Calculated properties

- Mg2V4CN in P-3m1: r²SCAN ΔH$_f$ -0.48 eV atom⁻¹
- Al2SbAs in P-4m2, 4 + 4 superlattice: r²SCAN ΔH$_f$ -0.42 eV atom⁻¹
- AuNa$_3$O in Pm-3m, No. 221: GGA-PBEsol (remark: doubtful) mean electronic dielectric constant ε$_∞$ 6.458, directionally averaged lattice thermal conductivity κ$_L$ at room temperature 1.931 W/(m K), directionally averaged lattice thermal conductivity at room temperature without isotope scattering 1.932 W/(m K), directionally averaged long-wavelength refractive index 2.541
- Li$_2$GeO$_3$ in Cc, No. 9: r²SCAN volume 10.5 Å³/atom [experimental value: Li2GeO3 (Cmc21): volume = 10.66 Å³/atom (diffraction)]